Compound & Space group & Case & Functional & Remark & Result & experiment \\
\hline
Mg$_4$NiTl & #97 & - & PET-OMat-S (machine-learned potential) & - & bulk modulus 53 GPa & - \\
CdB2PbO6 & R-3 & -1.2% biaxial strain in the (10-10) plane & r2SCAN & - & elastic strain energy 2.049 meV/atom; mean in-plane stress σ$_∥$ (positive = tensile) -2.439 GPa & - \\
C & Fd-3m & -1.5% uniaxial strain along [110] & PET-OMat-S (machine-learned potential) & - & volume 5.6 Å³/atom & unstrained C (Fd-3m): volume 5.67 Å³/atom (303 K, diffraction) \\
Cu3Sc2AlO6 & C2/m & - & LDA & - & ΔE$_{mix}$ vs. R$\bar{3}$m CuAlO$_2$ and R$\bar{3}$m CuScO$_2$ 28.77 meV/atom & - \\
ZrZnSi & #187 & - & PET-OMAD-S (machine-learned potential) & - & volume 16.2 Å³/atom & - \\
RbCd4P2As & R-3m & +1.5% biaxial strain in the (0001) plane & MACE-MPA-0 (machine-learned potential) & - & volume 27.1 Å³/atom & - \\
InGa5Sb6 & P3m1 & - & r²SCANh & - & calculated minimum direct band gap 0.510 eV & - \\
IrPt$_2$Sn & #123 & - & PBEsol & without LO-TO splitting & ω$_{max}$(Γ) 191 cm⁻¹ & - \\